With optB88-vdW, we obtain for rock-salt zirconium nitride (Fm-3m) (-2.4% uniaxial deformation along [110]) an average volume per atom of 12.0 A^3/atom. Experimentally, unstrained ZrN (Fm-3m) has a volume of 11.99 Å³/atom (diffraction).